Simulation summary

- La3Te2S [P-3m1]: PBEsol bulk modulus K 69 GPa
- Cd3Hg3Se2S4 [Cm]: HSE06 V/N 27 Å^3/atom
- MgZn4Se4Te [Imm2]: PBEsol (remark: doubtful) εs 10
- hexagonal close-packed metallic lead: LDA V/N 30 Å^3/atom [expt.: volume 29.31 Å³/atom (diffraction)]
- Mg2Sc2Cu3Zn [P-4m2]: HSE12s D(E) averaged from about 0.2 eV below to about 0.2 eV above EF 0.567 states/eV per atom
- Zn4S3Se [P-4m2], at 16 GPa: BLYP+U calculated bandgap 2.9 eV
- Li2ReBr4Cl2 [P-1]: rVV10 (remark: not the ground state) V/N 24 Å^3/atom
- Sn2GeSeS2 [Cm]: PET-MAD-S 1.6 (machine-learned potential) (remark: doubtful: it relaxed to a cell whose proportions differ from the given one's by over 8%) V/N 25 Å^3/atom
- Nb-Ni-Ga compound NbNi4Ga [C2/m], (010)-plane biaxial strain: -1%: HSE06 (remark: doubtful: it relaxed to a cell whose proportions differ from the given one's by over 8%) V/N 12 Å^3/atom
- CdAg2ZrS4 (cadmium silver zirconium sulfide) [I-4]: r2SCAN E_f -0.9 eV/atom
- Li-Ca-Ru-Ga compound LiCa3Ru2Ga6 [R3m]: PET-OMat-S (machine-learned potential) bulk modulus K 72 GPa
- LaCuNiGe2 (lanthanum copper nickel germanide) [I-4m2]: r2SCAN D(E) averaged from about 0.2 eV below to about 0.2 eV above EF 0.436 states/eV per atom, intraband plasma frequency ωp (isotropic average) 5.081 eV, ωp (basal plane) 4.608 eV, Drude plasma energy ħω_p along the c axis 5.915 eV, directionally averaged resistivity–mean free path product 12.71 10⁻¹⁶ Ω m², ρ0λ within the basal plane 15.02 10⁻¹⁶ Ω m²
- SnGe12Si3 [P3m1]: PET-MAD-S 1.6 (machine-learned potential) E_f 0.0 eV/atom
- MgRuIrGe [F-43m]: LDA E_f -0.3 eV/atom
- Mo-Ru compound MoRu [P2_1/m]: PBEsol E_f 0.1 eV/atom
- Cs4Cd2SnSi (cesium cadmium tin silicide) [Amm2]: LC-ωPBE+SOC lowest q = 0 optical phonon frequency ν_opt (minus sign if imaginary) 32.99 cm-1
- Ag4NiAu [P4/mmm], on the lattice of Rh4NiAu: WC D(E) averaged from about 0.2 eV below to about 0.2 eV above EF 0.390 states/eV per atom
- CaMg2Ag2 [I4/mmm], +2% biaxial strain in the (100) plane, other dimensions held: SCAN D(E) averaged from about 0.2 eV below to about 0.2 eV above EF 0.461 states/eV per atom
- Al2S2ClBr [Cm], +2.4% biaxial strain in the (010) plane: HISS calculated bandgap 5.0 eV
- Ta2NbGe6 (tantalum niobium germanide) [C222]: HISS D(E) averaged from about 0.2 eV below to about 0.2 eV above EF 0.312 states/eV per atom
- Ta3TiW2C3 (tantalum titanium tungsten carbide) [P3m1]: HSE06 E_f -0.5 eV/atom
- Al2NP [P3m1], +1% biaxial strain parallel to (0001), zero out-of-plane strain: r2SCAN avg. NN distance rNN 2.047 Å, smallest first-neighbour distance of aluminum 1.867 Å, longest Al bond length in the first coordination shell 2.373 Å
- CsKGaInCl6 [R3]: PET-MAD-S 1.6 (machine-learned potential) bulk modulus K 18 GPa
- Cu2Ga2STe3 [C2]: N12 bulk modulus K 57 GPa
- BaPbMo2O8 (barium lead molybdenum oxide) [I-4]: r2SCAN density ρ 5.801 g cm⁻³, avg. NN distance rNN 1.925 Å, a-axis length 5.542 Å, lattice parameter c 12.39 Å, average distance from Pb to its 8 nearest neighbors 2.668 Å, average distance from Ba to its 8 nearest neighbors 2.729 Å
- GaAl2P3 [Imm2]: r2SCAN lowest q = 0 optical phonon frequency ν_opt (minus sign if imaginary) 128.0 cm-1, lattice thermal conductivity (κxx + κyy + κzz)/3 at 300 K 46.37 W/mK, direction-averaged lattice contribution to the thermal conductivity at 300 K with every element isotopically pure 47.62 W/mK
- Ca2BiInS5 (calcium bismuth indium sulfide) [Cmc2_1]: PBEsol vt (polycrystal) 2.233 km/s, Debye temperature ΘD from the average sound velocity 262.6 K
- chalcopyrite AGSe: HSE06 calculated direct band gap 1.387 eV [expt.: band gap 1.83 eV]
- AuNi3 [Pm-3m]: HISS (remark: without LO-TO splitting) ω_max(Γ) 262 cm-1
- Ti-W-Cu compound Ti4WCu3 [P4/mmm]: PBEsol density ρ 8.115 g cm⁻³, avg. NN distance rNN 2.655 Å, a-axis length 3.113 Å, mean distance d_avg of the 8 nearest atoms from the W site 2.665 Å
- SnGe3S4 [Pm], using the SnGe3Se4 cell parameters: HSE06 calculated bandgap 1.9 eV [expt.: Ge0.75Sn0.25S (Pnma): band gap 1.4 eV (nanostructure, diffuse reflectance)]
- Ca4PSbBr2 [P2/m], using the Ca4PAsBr2 cell parameters: r2SCAN (remark: doubtful) mean clamped-ion dielectric constant 5.837, directionally averaged long-wavelength refractive index 2.416